DD-RSH-CAM run on half-Heusler HfPtPb finished: calculated band gap = 0.82 eV
HSE06 run on Hf1 Ir2 Sc1 [Pm-3m, #221] finished: calculated band gap = 0.00 eV
r2SCAN run on Ag6 As1 P1 Se8 [Pm, #6] (remark: doubtful: the cells may differ in a second way, such as a distortion that only some of them made, so their differences needn't come from the stated change) finished: calculated band gap = 0.49 eV
SCAN run on La1 N2 O1 Ta1 [Fmmm, #69], (100) plane strained biaxially by +1.5% finished: calculated band gap = 1.01 eV [experiment: unstrained La1 N2 O1 Ta1 (perovskite): optical gap 2.0 eV (powder, from absorption onset wavelength, diffuse reflectance)]
HSE06 run on Cr1 Pd6 W1 [Pmm2, #25], lattice parameters set to WCrNi₆ values finished: calculated band gap = 0.00 eV
TASK run on Mg2LaBiO6 [R3], R3 order with 25% unlike pairs finished: calculated band gap = 2.70 eV
PBEsol run on Ag1 Cu3 Pd2 [P4/mmm, #123] finished: calculated band gap = 0.00 eV
r2SCAN run on O6 Pb1 Sr2 Zr1 [P2₁/c, #14] finished: calculated band gap = 2.77 eV
HSE06 run on N5 Ti3 V1 W1 [R3m, #160] finished: calculated band gap = 0.00 eV
HSE06 run on P1 Rb1 Zn1 [P-6m2, #187] finished: calculated band gap = 1.36 eV
HSE06 run on Cd1 Hg1 Te5 Zn3 [R3m, #160] finished: calculated band gap = 1.17 eV
HISS run on GeSe [P63/mmc], +2.4% biaxial strain in the (10-10) plane, other dimensions held finished: calculated band gap = 0.00 eV [experiment: unstrained GeSe (Pnma): band gap 1.0 eV (single crystal, optical absorption)]
r2SCAN run on Fe1 Ni1 [Pmma, #51] finished: calculated band gap = 0.00 eV
r²SCAN+D3(BJ) run on perfluoroethylene [P2₁/c, #14] finished: calculated band gap = 5.61 eV
GW (G₀W₀@HSE06) run on Ga2 Se1 Te1 [Ima2, #46], (001) plane strained biaxially by +3% finished: calculated band gap = 0.84 eV [experiment: GaTe0.5Se0.5 (alloy, monoclinic, C2/m): band gap 1.8 eV (nanostructure, photoluminescence)]
HSE06 run on carbon ditelluride [P6₃/mmc, #194] finished: calculated band gap = 0.00 eV